DFT results

According to PBE0, monoclinic Sr2SnO4 (strontium orthostannate) (P2_1/c, No. 14) (uniaxial strain ε = +1.6% along [010]) has a calculated minimum vertical band gap of 4.775 eV. Experiment gives unstrained Sr2SnO4 (Cmce) an optical gap of 4.6 eV (roughly, at an unstated temperature, by optical absorption).
At the HSE06 level, trigonal Mg4Sn2STe5 (P3m1, No. 156) shows an enthalpy of formation of -0.75 eV atom⁻¹.
At the SCAN level, CS2 (P42/mnm) (at 1.5 GPa) shows a calculated band gap Eg of 2.67 eV.
According to r²SCAN, monoclinic CuBiTe (C2/c, No. 15) has a K0 of 29 GPa.
According to SCAN+rVV10, trigonal V2Sn3S6Se4 (P3m1, No. 156) has a spin polarization ratio near the Fermi energy of 66.04 % and a maximum site-projected spin moment of 1.430 μB.
According to PBEsol, RbAg2TlSe2 (P-3m1) (remark: without LO-TO splitting) has an ω_max(Γ) of 156 cm-1.
At the HSE06+D3 level, monoclinic AsS (arsenic monosulfide) (C2/c, No. 15) (pressure: 6 GPa) shows a maximum first-shell bond length around sulfur of 2.224 Å and a ΔV/V of -25.22 %.
At the LDA level, Ti3IrPd2Ge2Si (Amm2) shows an enthalpy of formation of -0.82 eV atom⁻¹.